Formula & Space group & System & Method & Remark & Result & experiment \\
\hline
ordered Ga0.75Al0.25P0.5As0.5 & Cm & uniaxial strain ε = +1.5% along [001] & r²SCAN+D4 & without LO-TO splitting & highest zone-center phonon 437 cm-1 & - \\
Cd2MnZnTe4 & Cm & uniaxial strain ε = +1% along [100] & PBE & - & largest spin moment on one atom 4.786 μB; energy relative to the unstrained cell 0.515 meV/atom; uniaxial stress, positive in tension 0.486 GPa & - \\
Ga2AlAsSb2 & Imm2 & - & PET-MAD-S 1.6 (machine-learned potential) & - & formation energy -0.31 eV/atom & - \\
KBa4Fe10As10 & I4/m & - & PBE & - & magnetic moment 0.00 μB/atom & - \\
Ge7Si5 & P3m1 & - & PET-OMat-S (machine-learned potential) & - & formation energy 0.02 eV/atom & - \\
CoNi2Cu & P2/m & -2.4% uniaxial strain along [010], other dimensions held & MACE-MPA-0 (machine-learned potential) & - & energy relative to the unstrained cell 7.507 meV/atom; uniaxial stress, positive in tension -9.361 GPa & - \\
Ru4Ge3Sn & R3 & - & PBE & doubtful: the gap is so narrow that the bands may be crossed or inverted & calculated band gap 0.05 eV & - \\
Co2MoVAs4 & P-6m2 & fixed Co2MoVP4 cell & PW91 & - & density of states within about 0.2 eV of the Fermi level 0.446 states/eV per atom & - \\
AlPS4 & I222 & - & r²SCAN+D3(BJ) & - & volume 24.2 Å³/atom & AlPS4 (P222): volume = 23.99 Å³/atom (diffraction) \\
PtPdNi2 & R3m & fixed FePdNi2 cell & PBEsol & - & density of states within about 0.2 eV of the Fermi level 1.467 states/eV per atom; mean Fermi velocity 2.937 10⁵ m/s; spin polarisation near the Fermi level -57.37 %; largest spin moment on one atom 0.731 μB & - \\
MgGeZn2O4 & Cm & on the lattice of MgCdZn2O4 & PBEsol & - & mean distance to the nearest neighbour 1.970 Å; mean distance from the Ge site to its 4 nearest neighbours 2.189 Å & - \\
RbV3TaO9 & Pmn21 & - & PBE+U & - & lattice constant a 3.884 Å; lattice constant b 6.356 Å; lattice constant c 15.07 Å & - \\
Ga6P5As & P3m1 & - & HSE06@PBE & - & calculated smallest direct gap 1.669 eV & - \\
La2FeHfS6 & Fm-3m & - & PBEsol & - & density 5.939 g/cm³; mean distance to the nearest neighbour 2.431 Å; lattice constant a 9.236 Å; mean distance from the Hf site to its 6 nearest neighbours 2.425 Å & - \\
GeS & R3m & - & PBEsol & - & volume 19.2 Å³/atom & GeS (Pnma): volume = 20.54 Å³/atom (diffraction) \\
C49 TiSi2 & Cmcm & +2% uniaxial strain along [010], other dimensions held & PBE & - & density of states within about 0.2 eV of the Fermi level 0.274 states/eV per atom; energy relative to the unstrained cell 3.010 meV/atom; uniaxial stress, positive in tension 3.601 GPa & - \\
chromatite (CaCrO4) & - & biaxial ε_∥ = +0.75%, (001) plane & PBE & - & calculated band gap 2.25 eV & - \\
ordered Sn0.25Si0.25Ge0.5 & I-42d & uniaxial strain ε = +1% along [001] & PBE & - & energy relative to the unstrained cell 0.580 meV/atom; uniaxial stress, positive in tension 0.777 GPa & - \\
Cu3CSe & Amm2 & uniaxial strain ε = -1.6% along [010] & PBE & - & longest distance from Cu to its first shell of neighbours 2.055 Å; mean transverse strain 0.693 % & - \\
hcp Nb & P63/mmc & - & TPSS & - & volume 18.4 Å³/atom & Nb (Im-3m): volume = 18.07 Å³/atom (diffraction) \\
InScO3 & P3m1 & +2.4% biaxial strain in the (11-20) plane, other dimensions held & r²SCAN & - & electron effective mass 0.34 m_e & - \\
LiNbO3-type LiTaO3 & - & uniaxial strain ε = +1% along [11-20] & PBE & doubtful & hole mass (harmonic mean over directions) 2.251 m_e & - \\
Fe2PtNi & Cmmm & uniaxial strain ε = -2% along [001] & PBE & - & volume 12.6 Å³/atom & - \\
ordered Sn0.2Si0.8C & P3m1 & biaxial ε_∥ = +1.6%, (0001) plane & PBE0@PBE & - & calculated band gap 2.27 eV & - \\
ordered Cd0.75Zn0.25S & P-43m & sheared by +1.5% between the [001] and [110] axes & PBEsol & without LO-TO splitting & highest zone-center phonon 298 cm-1 & - \\
fcc Ti & - & - & LDA & - & bulk modulus 126 GPa & Ti (hcp, P63/mmc): bulk modulus = 108 GPa \\
L12 NbRu3 & Pm-3m & - & PBE & - & density of states within about 0.2 eV of the Fermi level 1.145 states/eV per atom; mean Fermi velocity 4.772 10⁵ m/s; shear modulus (Hill average) 130.6 GPa; Young's modulus (Hill average) 338.3 GPa; elastic constant C11 388.7 GPa; elastic constant C12 218.4 GPa & - \\
HfSnO4 & I41/a & - & rSCAN & doubtful: it includes the strain energy of another functional's geometry & energy relative to the P-4m2 structure -23.36 meV/atom & - \\
ZrV2SSe5 & P3m1 & - & PBE+D3(BJ) & - & magnetic moment 0.22 μB/atom & - \\
rock-salt YSb & Fm-3m & - & AM05 & - & volume 28.7 Å³/atom & volume = 29.28 Å³/atom (diffraction) \\
VPdTe2S2 & P2/m & - & PET-OMat-S (machine-learned potential) & - & bulk modulus 33 GPa & - \\
K2PtCl4 & P4/mmm & - & r²SCAN & - & lowest optical phonon at the zone centre (negative if imaginary) 88.70 cm⁻¹ & - \\